DFT results

DFT-r2SCAN run on K2 Pd3 Te4 (Fmmm) finished: density ρ = 5.48 g cm⁻³, formation energy ΔE_cp relative to the most competing phases = -4 meV/atom, atomization energy per atom = 3.27 eV/atom
DFT-r2SCAN run on F6 Lu1 Sc1 (Fm3̄m) finished: density ρ = 3.89 g cm⁻³, formation energy ΔE_cp relative to the most competing phases = 38 meV/atom, atomization energy per atom = 5.99 eV/atom
DFT-r2SCAN run on Br3 Rb1 Yb1 (Pnma) finished: volume per atom = 35.1 Å³/atom
DFT-r2SCAN run on Al1 Li2 Rh1 S4 (C2/c) finished: ΔE_f = -1.21 eV/atom
r2SCAN+rVV10 run on phosphorus oxybromide (POBr₃) (Pnma) finished: density ρ = 3.49 g cm⁻³, formation energy ΔE_cp relative to the most competing phases = 3 meV/atom, atomization energy per atom = 3.02 eV/atom [experiment: POBr3 (phase not stated): density = 3.342 g/cm³ (194 K)]
r2SCAN+rVV10 run on In1 K1 S4 Sc2 (P2/m) finished: density ρ = 3.44 g cm⁻³, formation energy ΔE_cp relative to the most competing phases = 29 meV/atom, atomization energy per atom = 4.81 eV/atom
DFT-HSE06 run on H1 Ni1 Rb1 Se2 (P2₁/m) finished: calculated bandgap energy = 2.13 eV
r2SCAN+D4 run on C1 Cl2 N2 S2 (Cmcm) finished: calculated bandgap energy = 0.99 eV
r2SCAN+rVV10 run on Au1 I4 O12 Rb1 (C2) finished: density ρ = 5.72 g cm⁻³, formation energy ΔE_cp relative to the most competing phases = -24 meV/atom, atomization energy per atom = 2.99 eV/atom
DFT-HSE06 run on SrCuSeF (P4/nmm) finished: calculated direct band gap = 2.58 eV [experiment: SrCuSeF (P4/nmm): optical gap = 2.8 eV (at an unstated temperature, by optical transmission, on a film)]
DFT-PBE run on Ge1 N2 U2 (I4/mmm) finished: largest atom-resolved magnetic moment = 0.86 Bohr magnetons, magnetic polarization J = 0.28 T, modulus of the electron spin polarization P(E_F) = 91 %, E(lowest non-FM order) − E(FM) = 28 meV per magnetic atom
r2SCAN+U run on F6 Fe2 Na1 (Cmmm) finished: ΔE_f = -2.69 eV/atom